First-principles data

L12 Pt3Ni in Pm-3m, neutral Ni-on-Pt antisite, 32-atom cell by PBE (remark: doubtful) => net spin magnetisation per cell 0.000 μB
delafossite CoPdO₂ (112̄0) in R3̄m, d_slab = 7.2 Å by MACE-MPA-0 (machine-learned potential) => surface energy σ 0.91 J m⁻²
4H-stannic sulfide by PBE+D3(BJ) => a-axis lattice constant 3.668 Å, cell length c 11.65 Å, ρ_calc 4.470 g/cc, nearest-neighbor distance averaged over all atoms 2.583 Å, avg. interlayer spacing 5.827 Å; vs observed: a = 3.645 Å (4H); SnS2 (α): density = 4.5 g/cm³
PbTiSrBaO₆ in Cm by PBEsol => mean bond length at the Pb site for 6-fold coordination 2.158 Å, mean bond length at the Ti site for 6-fold coordination 1.966 Å
MgZnGe2O6 in R3 by HSE06@PBE => calculated bandgap 4.87 eV
ordered Hf₀.₂₅Ti₀.₇₅Si₂ in C2, Al atom occupying a Si lattice site (next to 2 Hf, 6 Si and 4 Ti), 1 out of 24 by r2SCAN => D(E) averaged from about 0.4 eV below to about 0.4 eV above E_F 0.246 states/eV per atom
Sr2ZrTiO6 in Fm-3m by PBEsol+U => maximum zone-centre phonon frequency ω_max of the modelled cell 844.8 1/cm
ordered K₀.₇₅Na₀.₂₅InTe₂ in P422 by r2SCAN => conduction-band effective mass 0.28 m0
SnSi₄C₃Ge₂ in Cm, neutral C antisite on the Ge site (3-fold site), simulation box of 30 atoms by WC => D(E) averaged from about 0.4 eV below to about 0.4 eV above E_F 0.115 states/eV per atom
Cu₂Ru₄Ta₃Ti₃ in P3̄m1, Sc atom occupying a Ti lattice site (14-fold site), 16.7% Sc-doped by PW91 => D(E) averaged from about 0.4 eV below to about 0.4 eV above E_F 0.586 states/eV per atom
silicon(IV) selenide in Ibam, neutral Se antisite on the Si site, Si-rich limit, 36-atom supercell by LDA (remark: doubtful: it includes the strain energy of another functional's geometry) => defect formation energy 3.09 eV
gadolinium oxyselenide (101̄1) in P3̄m1, d_slab = 9.0 Å by PBEsol => largest atomic spin magnetic moment 6.785 μB
BiSbTe3 in C2/m, sheet, 2 layers by HSE06 => conduction band minimum below the vacuum level 4.24 eV
ordered InTe₀.₅Se₀.₂₅S₀.₂₅ in P3m1, neutral S antisite on the Se site, 32-atom supercell, elemental reference states by PBE+D3(BJ) (remark: doubtful) => defect formation energy -0.14 eV
ZnCaF₄ in P4/mmm by r2SCAN => formation energy referenced to the Fm3̄m phases of CaF₂ and ZnF₂ 41.31 meV atom⁻¹
AlAgSSe in Cc by PET-OMAD-S+D3(BJ) (machine-learned potential) => E_form -0.64 eV atom⁻¹
MoTiWS₆ in P3m1, As atom occupying a S lattice site (site 5 of 6), 16.7% As-doped by r2SCAN+D3(BJ) => a-axis lattice constant 3.236 Å, cell length c 17.92 Å, avg. dopant–NN distance (3 neighbors) 2.554 Å, ΔV/V (per-atom volumes) -0.485 %
delta′-dititanium nitride by LDA (remark: doubtful: it includes the strain energy of another functional's geometry) => E_form -1.77 eV atom⁻¹; vs observed: Ti2N (P42/mnm): formation enthalpy = -397.4 kJ/mol (handbook value quoted as experimental)
ordered Cd₀.₅Zn₀.₅S (112̄0) in R3m, d_slab = 5.9 Å by PBE => conduction band minimum below the vacuum level 3.89 eV
HgCd₂STe₂ (010) in Imm2, d_slab = 4.5 Å by PBEsol => ionization potential 5.27 eV
cubic boron nitride (110), d_slab = 6.4 Å by HSE06@PBE => calculated bandgap 3.74 eV; vs observed: bulk BN (cubic, F-43m): band gap = 6.0 eV
In₂Ba₄S₅Te₂ in P4/mbm, neutral In vacancy, simulation box of 26 atoms by LAK => net spin magnetisation per cell 3 μB, largest atomic spin magnetic moment 0.432 μB
Rh₃Pt₅ in I4/mmm, neutral Rh vacancy (next to 10 Pt and 2 Rh), simulation box of 32 atoms by PBEsol => mean outward relaxation of the nearest neighbours around the defect -0.039 Å, maximum host-atom displacement 0.053 Å
Ga4P3As in Pmm2 by MS2 => calculated maximum gap around the Fermi energy 1.555 eV, calculated HOMO-LUMO gap 1.555 eV; vs observed: GaP0.75As0.25 (alloy, F-43m): band gap = 2.12 eV (300 K, indirect, single-crystal epitaxial film, optical measurement)